Simulation summary

crystal  space group  measured  theory  V/N [A^3/atom]
BN (boron nitride)  P-6m2  BN (F-43m): volume 5.91 Å³/atom (diffraction)  LDA  8.6
Hg2PBr  P3m1  -  PET-OMAD-S (machine-learned potential)  25.2